{"formula": "tetragonal MgZnSi2Sb4", "sg": "I-4", "xc": "DFT-LDA", "atomic volume [Å³ per atom]": 27.8}
{"formula": "Li3NbS3Te", "sg": "R3m", "case": "+1% biaxial strain in the (0001) plane", "xc": "DFT (r2SCAN)", "E_strain [meV/atom]": 0.302, "mean biaxial stress (tension positive) [GPa]": 0.164}
{"formula": "rhombohedral Zr2IrCo3", "sg": "R-3m", "xc": "HISS", "atomic volume [Å³ per atom]": 14.1}
{"formula": "orthorhombic Li3Nb3FeOs2Sn3", "sg": "Imm2", "xc": "DFT (PBEsol)", "transverse acoustic velocity v_T in polycrystalline form [km/s]": 2.831, "θ_D from elastic constants [K]": 380.8}
{"formula": "tetragonal Na2LiGaI4", "sg": "I4/mmm", "xc": "DFT (r2SCAN)", "average electronic part of the relative permittivity": 4.497, "static refractive index n(0) averaged over directions": 2.121, "birefringence (n_e − n_o)": -0.172}
{"formula": "tetragonal Rb2Mg2AsSb", "sg": "P4mm", "xc": "DFT (PBEsol)", "remark": "doubtful", "static relative permittivity": 12.4}
{"formula": "BaGe2P2", "sg": "C2/m", "xc": "SCAN+rVV10", "atomic volume [Å³ per atom]": 23.2, "observed": "BaGe2P2 (P42mc): volume = 24.66 Å³/atom (diffraction)"}
{"formula": "GdRu2", "sg": "Fd-3m", "case": "on the lattice of GdFe2", "xc": "DFT (r2SCAN)", "net magnetic moment μ [μB per atom]": 0.08, "observed": "unstrained GdRu2 (MgZn2 type, P63/mmc): saturation moment per atom = 2.1 μB (0 K)"}
{"formula": "rhombohedral ordered In0.6Ga0.4N", "sg": "R3m", "xc": "PET-OMAD-S (machine-learned potential)", "single-crystal elastic constant C44 [GPa]": 51.11, "ν_H": 0.312, "calculated Vickers hardness (empirical relation) [GPa]": 9.387, "polycrystalline P-wave velocity [km/s]": 5.853, "transverse acoustic velocity v_T in polycrystalline form [km/s]": 3.059, "θ_D from elastic constants [K]": 424.3}
{"formula": "Mo4S7Se", "sg": "Cm", "xc": "rVV10", "remark": "doubtful", "m_e* [m₀]": 0.68}
{"formula": "cubic Ba2RuTlO6", "sg": "Fm-3m", "xc": "rSCAN", "remark": "not the ground state", "highest spin moment of any atom [μB]": 2.029}
{"formula": "orthorhombic tridymite (SiO2)", "sg": "C222_1", "case": "under biaxial strain of -2% in the (100) plane", "xc": "PET-OMAD-S+D3(BJ) (machine-learned potential)", "E_strain [meV/atom]": 3.290, "mean biaxial stress (tension positive) [GPa]": -1.996}